formula; space group; case; theory; theoretical band gap [eV]; experiment
LiTe; P-1; -; evGW0@r²SCAN; 1.0; -
Ra2SrS3; Immm, no. 71; -; DD-PBE0; 3.9; -
double perovskite Cs2NaScBr6; Fm-3m, no. 225; -; sX-LDA; 4.3; -
ZrTiPt2Si2; P-4m2, no. 115; -4.5% biaxial strain in the (001) plane, other dimensions held; LAK; 1.3; -
YSc2Al6; P6/mmm, no. 191; -; DFT-HSE06; 0.0; -
N; C2/c, no. 15; +2% uniaxial strain along [001], other dimensions held; r²SCAN+D3(BJ); 7.8; N2 (Pa-3): optical gap 8.5 eV (film, 6 K, VUV absorption)
Cu3AlGa2O6; C2/m; -; DFT-HSE06; 2.8; -
Rh2AlSi2; P-3m1, no. 164; -; OFR2; 0.0; -
SnGe3; P-4m2, no. 115; +3.38% shear strain between [110] and [001]; r²SCAN-L; 0.0; -
AgZnAsO4; I-4, no. 82; -; r²SCANh+SOC; 2.4; -
ScGa2AlN4; R-3m; -; HSE12; 3.1; -
RaSrF2; R-3m; -; DFT (LDA); 0.0; -